Calculated properties

compound & space group & system & method & result & measured \\
\hline
CsS3 & P-1 & - & r²SCAN+rVV10 & net moment 0.00 μB/atom & - \\
AlPO$_4$ with ATO topology at 325 K and 4 bar & - & CF$_4$/N$_2$ mixture with 10% CF$_4$, desorption pressure 0.02 bar & VASP (PBE-D3) & working capacity 0.186 mmol/g; share released 77.7 % & - \\
Re2P & Pnma & - & r2SCAN & net moment 0.00 μB/atom & - \\
Pd$_4$Bi(121) surface & I4/m & - & RPBE & adsorption energy of O by RPBE 1.66 eV; adsorption energy of OH by RPBE 0.84 eV; adsorption energy of O less that of OH by RPBE 0.81 eV & - \\
PuPd2 & I4/mmm & - & PBEsol & density 13.36 g/cm³; states at Fermi level 4.25 per eV per atom & - \\
Ba$_2$PCl & Fd-3m & - & HSE06 & computed least direct gap 1.79 eV & - \\
PbSbF9 & C2/c & (010) surface & band alignment in G0W0 (on r²SCAN's bands) & ionisation energy by G0W0 13.29 eV; electron affinity by G0W0 at the most stable face 9.40 eV & - \\
KTa$_3$N$_5$ & Cmcm & - & PBE & net moment 0.00 μB/atom & - \\
LiSi5BO12 & P2 & - & r2SCAN & volume 15.8 Å³/atom & - \\
β-zirconium chloronitride & - & - & evGW0 & computed band gap 3.09 eV & band gap 3.0 eV \\
lanthanum aluminum germanide(101) surface & I4$_1$md & - & PBE & surface energy 1.01 J/m2 & - \\
Ba$_2$Pt & Cmcm & - & PBE & density 6.32 g/cm³; energy above competing phases 90 meV/atom; cohesive energy 3.63 eV/atom; states at Fermi level 0.44 per eV per atom & - \\